HfZrN2 [P4/mmm] by GGA-PBE -> volume 11.9 Å³ per atom
GaBSb$_2$ [#115] by r²SCAN -> volume 23.2 Å³ per atom
alpha-Sn [#227], at p = 6 GPa by MACE-MPA-0 (machine-learned potential) -> volume 32.0 Å³ per atom; vs experiment: Sn (Fd-3m) at ambient pressure: volume 34.19 Å³/atom (diffraction)
SnSiO4 [C2], +1.5% uniaxial strain along [010] by MACE-MPA-0 (machine-learned potential) -> volume 18.9 Å³ per atom
Ge$_5$C$_3$ [#215] by GGA-PBEsol -> volume 14.3 Å³ per atom
Sc$_2$In intermetallic [#194], biaxially strained by -1.2% in the (10$\bar{1}$0) plane by WC -> volume 22.1 Å³ per atom
wurtzite BP [#186], at p = 10 GPa by DFT-LDA -> volume 10.8 Å³ per atom; vs experiment: BP (F-43m) at ambient pressure: volume 11.77 Å³/atom (diffraction)
alpha-LiAlO2 [R-3m], +1% biaxial strain in the (11-20) plane by rigid-ion Morse (force field) -> volume 8.1 Å³ per atom; vs experiment: unstrained LiAlO2 (P41212): volume 10.52 Å³/atom (diffraction)
ScAu2 [Fd-3m] by r²SCAN -> volume 19.3 Å³ per atom
MnP-type PtGe [Pnma] by PET-OMAD-S (machine-learned potential) -> volume 16.1 Å³ per atom; vs experiment: volume 16.08 Å³/atom (diffraction)
cubic perovskite SrNbO3 [Pm-3m], -0.5% uniaxial strain along [110] by r²SCAN -> volume 13.1 Å³ per atom; vs experiment: unstrained SrNbO3 (Pnma): volume 13.07 Å³/atom (diffraction)
Ti$_4$C$_3$Si MAX phase by r²SCAN -> volume 11.6 Å³ per atom
LuYSi$_2$O$_7$ [#5], biaxially strained by -1.6% in the (001) plane by PET-OMAD-S (machine-learned potential) -> volume 12.6 Å³ per atom
NbW$_3$GeSi$_7$ [#107] by GGA-PBEsol -> volume 13.8 Å³ per atom
tantalum platinum telluride TaPt$_2$Te$_6$ [#12] by rev-vdW-DF2 -> volume 26.7 Å³ per atom
indium gallium nitride In$_3$GaN$_4$ [#156], biaxially strained by -0.5% in the (0001) plane by GGA-PBEsol -> volume 14.4 Å³ per atom
Al3NPSb [P3m1], -1.5% uniaxial strain along [11-20] by TPSS -> volume 19.1 Å³ per atom
Mg5ZnO6 [P2/m], -2.4% uniaxial strain along [001] by GGA-PBE -> volume 9.5 Å³ per atom
zinc-blende BAs by PET-OMAD-S (machine-learned potential) -> volume 13.6 Å³ per atom; vs experiment: volume 13.63 Å³/atom (diffraction)
scandium aluminum oxide ScAlO$_3$ [#161], at p = 2.5 GPa by PET-MAD-S 1.6 (machine-learned potential) -> volume 9.7 Å³ per atom; vs experiment: ScAlO3 (Pnma) at ambient pressure: volume 9.30 Å³/atom (293 K, diffraction)
LiZnNbO4 [P4122], +0.5% biaxial strain in the (100) plane by GGA-PBEsol -> volume 11.0 Å³ per atom; vs experiment: unstrained LiZnNbO4 (P4122): volume 11.07 Å³/atom (293 K, diffraction)
wurtzite MgTe [#186], biaxially strained by +1% in the (0001) plane by r²SCAN -> volume 34.2 Å³ per atom; vs experiment: unstrained MgTe (P63mc): volume 33.00 Å³/atom (diffraction)
titanium platinum silicide TiPtSi [#216], uniaxially strained by -1% along [001] by CHGNet 0.3.0 (machine-learned potential) -> volume 17.0 Å³ per atom
GeSi$_3$O$_8$ [#12] by revTPSS -> volume 8.3 Å³ per atom